According to r2SCAN meta-GGA, rock-salt calcium oxide (Fm-3m) (on the r2SCAN+rVV10 structure) (remark: of the electrons alone, at long wavelengths) has a refractive index of 1.88 and a birefringence of 0.000. When it is measured, the refractive index is 1.837 (cubic, 293 K). According to SCAN, claudetite (arsenic trioxide) has a calculated least direct gap of 4.40 eV. In the lab, it shows a band gap of 4.0 eV (monoclinic). At the DFT (PBE) level, FeTe2O5Br (P21/c) (remark: in its own antiferromagnetic order) shows a net moment of 0.0 μB per atom. According to r2SCAN with spin-orbit coupling, cubic double perovskite barium magnesium tungstate (on the r2SCAN structure) has a calculated band gap of 3.3 eV. At the DFT (PBEsol) level, cubic ceria shows a TO phonon at Γ of 276 cm⁻¹. As measured, CeO2 (Fm-3m) has a zone-centre TO phonon of 274 cm⁻¹ (fluorite). At the RPA level, Ti5Ge3 (P63/mcm) (on the r2SCAN structure) (remark: from hcp Ti) shows an energy of formation of -0.7 eV per atom. In the lab, Ti5Ge3 (P63/mcm) shows a formation enthalpy of -558 kJ/mol, or -0.723 eV per atom (give or take 0.052, by the third law with an estimated entropy, at 298 K, by Knudsen effusion mass spectrometry). At the r2SCAN+rVV10 level, wurtz-stannite CdCu2SiS4 shows a volume of 19 Å³ per atom. As measured, CdCu2SiS4 (Pmn21) has a volume of 19.24 Å³/atom (diffraction). According to CAM-B3LYP, orthorhombic lead chloride (on the r2SCAN+rVV10 structure) has a calculated least direct gap of 7.77 eV. Measurements on it find a band gap of 4.86 eV (orthorhombic, 5 K, from n=1 and n=2 excitons, assumed hydrogenic, exciton series).